DFT results

magnetite (Fe3O4) in Fd-3m | AM05 | stiffness matrix element C33: 243 GPa | stiffness matrix element C44: 63.4 GPa | stiffness matrix element C66: 63.4 GPa [experiment: C44 = 95.5 GPa (magnetite, spinel, single crystal, 298 K)]
α-CsCl in Pm-3m | optB86b-vdW | stiffness matrix element C33: 38.9 GPa | stiffness matrix element C44: 10.8 GPa | stiffness matrix element C66: 10.8 GPa [experiment: C44 = 8 GPa (CsCl type, 298 K)]
zinc-blende AlP in F-43m | PBE0 | stiffness matrix element C33: 138 GPa | stiffness matrix element C44: 66.1 GPa | stiffness matrix element C66: 66.1 GPa
hP12-WB2 | BLYP | stiffness matrix element C33: 569 GPa | stiffness matrix element C44: 186 GPa | stiffness matrix element C66: 203 GPa
rock-salt BaO | vdW-DF3-opt2 | stiffness matrix element C33: 136 GPa | stiffness matrix element C44: 34.1 GPa | stiffness matrix element C66: 34.1 GPa [experiment: C44 = 34.4 GPa (rocksalt)]
cubic Y2O3 in Ia-3 | HSEsol | stiffness matrix element C33: 234 GPa | stiffness matrix element C44: 78.8 GPa | stiffness matrix element C66: 78.8 GPa [experiment: C44 = 74.6 GPa (cubic)]
zinc-blende CdSe | rev-vdW-DF2 | stiffness matrix element C33: 58.4 GPa | stiffness matrix element C44: 20.7 GPa | stiffness matrix element C66: 20.7 GPa
triclinic CuWO4 in P-1 | HSEsol | stiffness matrix element C33: 209 GPa | stiffness matrix element C44: 84.0 GPa | stiffness matrix element C66: 81.2 GPa
rutile CoF2 | revPBE | stiffness matrix element C33: 166 GPa | stiffness matrix element C44: 31.3 GPa | stiffness matrix element C66: 69.0 GPa
B1 HfC | r2SCAN0 | stiffness matrix element C33: 541 GPa | stiffness matrix element C44: 207 GPa | stiffness matrix element C66: 207 GPa [experiment: C44 = 180 GPa]
CaFeSi2O6 hedenbergite | PBEsol | stiffness matrix element C33: 194 GPa | stiffness matrix element C44: 56.1 GPa | stiffness matrix element C66: 61.4 GPa
marcasite-type FeSe2 | revTPSS | stiffness matrix element C33: 246 GPa | stiffness matrix element C44: 73.1 GPa | stiffness matrix element C66: 124 GPa
2H-SnS2 in P-3m1 | r2SCAN0 | stiffness matrix element C33: 11.6 GPa | stiffness matrix element C44: 3.9 GPa | stiffness matrix element C66: 49.5 GPa [experiment: C33 = 39 GPa (2H (also labelled 1T), trigonal berndtite, single crystal, 295 K, rho*v_L^2 from time-domain Brillouin scattering velocity)]
skutterudite CoAs3 in Im-3, no. 204 | optB88-vdW | stiffness matrix element C33: 240 GPa | stiffness matrix element C44: 76.1 GPa | stiffness matrix element C66: 76.1 GPa
zircon DyVO4 | revTPSS | stiffness matrix element C33: 314 GPa | stiffness matrix element C44: 45.6 GPa | stiffness matrix element C66: 16.4 GPa [experiment: C66 = 15 GPa (tetragonal I4_1/amd, 298 K, Brillouin scattering)]
HgIn2Te4 in I-42m, no. 121 | revTPSS | stiffness matrix element C33: 33.4 GPa | stiffness matrix element C44: 16.7 GPa | stiffness matrix element C66: 23.3 GPa [experiment: C33 = 44.7 GPa (defect stannite, single crystal, 77 K, ultrasonic), C44 = 21.4 GPa (defect stannite, single crystal, 77 K, ultrasonic), C66 = 24.1 GPa (defect stannite, single crystal, 77 K or room temperature, ultrasonic pulse superposition)]
EuB6 in Pm-3m, no. 221 | r2SCAN+D4 | stiffness matrix element C33: 463 GPa | stiffness matrix element C44: 74.0 GPa | stiffness matrix element C66: 74.0 GPa [experiment: C44 = 60 GPa (single crystal, 200 K, ultrasonic)]
YAlO3 in Pnma, no. 62 | revPBE | stiffness matrix element C33: 340 GPa | stiffness matrix element C44: 125 GPa | stiffness matrix element C66: 148 GPa
CoP in Pnma | HSEsol | stiffness matrix element C33: 370 GPa | stiffness matrix element C44: 123 GPa | stiffness matrix element C66: 137 GPa
ZrSiO4 in I41/amd | r2SCANh | stiffness matrix element C33: 493 GPa | stiffness matrix element C44: 113 GPa | stiffness matrix element C66: 49.9 GPa [experiment: C33 = 490 GPa (ultrasonic pulse superposition and phase comparison), C44 = 113.6 GPa (zircon), C66 = 48.5 GPa (ultrasonic pulse superposition and phase comparison)]
CsCl-type NiAl | rev-vdW-DF2 | stiffness matrix element C33: 214 GPa | stiffness matrix element C44: 117 GPa | stiffness matrix element C66: 117 GPa [experiment: C44 = 112 GPa (B2, single crystal, 298 K)]
hexagonal ReB2 in P63/mmc | revTPSS | stiffness matrix element C33: 1070 GPa | stiffness matrix element C44: 284 GPa | stiffness matrix element C66: 247 GPa [experiment: C33 = 1023 GPa (hexagonal ReB2 type, 295 K, resonant ultrasound spectroscopy), C44 = 269 GPa (hexagonal ReB2 type, 295 K, resonant ultrasound spectroscopy), C66 = 241 GPa (hexagonal ReB2 type, 295 K, resonant ultrasound spectroscopy)]
huntite-type GdFe3(BO3)4 | r2SCAN+D3 | stiffness matrix element C33: 214 GPa | stiffness matrix element C44: 48.6 GPa | stiffness matrix element C66: 71.3 GPa
A15 Cr3Si | vdW-DF2 | stiffness matrix element C33: 422 GPa | stiffness matrix element C44: 120 GPa | stiffness matrix element C66: 120 GPa [experiment: C44 = 129 GPa]